Simulation summary

Formula  Symmetry  System  Theory  Result  lab value
sphalerite ZnTe  -  -  GW (G0W0@PBEsol)  computed smallest direct gap 2.235 eV  band gap = 2.25 eV (cubic, 300 K)
Al2 Cu1 Rh1  P4/mmm  -  DFT-PBEsol  formation energy -0.7 eV per atom  -
Mg1 O2 Zn1  P4/mmm  (110) in-plane biaxial strain of +0.8%  GW (G0W0@PBE)  computed band gap 3.3 eV  Mg1 O2 Zn1 (alloy, P63mc): band gap = 4.5 eV (film)
Al1 Ba2 O6 Ta1  Fm3̄m  -  DFT-PBEsol  mean electron effective mass 0.84 electron masses  -
CsICl2  R-3m  -  DFT-PBEsol  computed band gap 2.2 eV  -
zinc-blende ZnSe  F-43m  -2.4% biaxial strain in the (001) plane, other dimensions held  PBE+D3  energy relative to the unstrained cell 12.83 meV/atom; mean in-plane stress, positive in tension -3.808 GPa  -
antifluorite Li₂Se  Fm3̄m  (001) in-plane biaxial strain of +1.5%  PBE+SOC  mean electron effective mass 0.49 electron masses  -
WC-type MoC  -  uniaxially strained by +1.5% along [112̄0]  DFT-r2SCAN  density of states within about 0.2 eV of the Fermi level 0.199 states/eV per atom; mean Fermi velocity 5.759 10⁵ m/s; Drude plasma energy (mean over directions) 4.157 eV; resistivity times mean free path, ρλ (mean over directions) 17.25 10⁻¹⁶ Ω m²; energy relative to the unstrained cell 3.999 meV/atom; uniaxial stress, positive in tension 7.993 GPa  -
zinc-blende SiGe  -  -1.5% biaxial strain in (001), no Poisson relaxation  DFT-PBEsol  computed smallest direct gap 1.906 eV  -
Hf1 In1 Pd2  Fm3̄m  -  DFT (LDA)  volume 17 Å³ per atom  -
N3 Rb1  P4/mmm  -  DFT (LDA)  elastic constant C44 -3.06 GPa  -
Ag2 Ga1 Sc1  Fm3̄m  -  DFT-PBEsol  volume 17 Å³ per atom  -